CaCrAs (calcium chromium arsenide) in P4/nmm, No. 129 was studied in DFT-r2SCAN, where its bulk modulus equals 62 GPa.

FeCu intermetallic in P4/mmm, No. 123 was studied in DFT-r2SCAN, where its bulk modulus equals 163 GPa.

Experiment gives As2Te3 (C2/m) a bulk modulus of 24 GPa (powder, high-pressure X-ray diffraction). Within r²SCAN+D4, As2Te3 in Ia-3 is found to have a bulk modulus of 19 GPa.

Within DFT-r2SCAN, TaFe3 intermetallic in I-42d, No. 122 is found to have a bulk modulus of 193 GPa.

Sr2RhO5 (strontium rhodium oxide) in Pna2_1, No. 33 was studied in DFT-r2SCAN, where its bulk modulus equals 94 GPa.

Within DFT-r2SCAN, VO(PO4) in Cmcm, No. 63 is found to have a bulk modulus of 134 GPa.

Nb4Mn6ZnGa intermetallic in P-3m1, No. 164 was studied in DFT-r2SCAN, where its bulk modulus equals 114 GPa.

WO in P42/mmc was studied in r²SCAN+U, where its bulk modulus equals 151 GPa.

Within DFT-r2SCAN, Ti3C (titanium carbide) in P6_3/mmc, No. 194 is found to have a bulk modulus of 128 GPa.

Within r²SCAN+U+rVV10, Mg4Co8Si16O39ClF9 in P1 is found to have a bulk modulus of 41 GPa.

Experimentally, Mg2TiO4 (cubic inverse spinel, Fd-3m) has a bulk modulus of 152 GPa (ultrasonic measurements). Within DFT-r2SCAN, inverse spinel Mg2TiO4 in Imma, No. 74 is found to have a bulk modulus of 160 GPa.

Within DFT-r2SCAN, Sc4Fe2NiBe intermetallic in R-3m, No. 166 is found to have a bulk modulus of 85 GPa.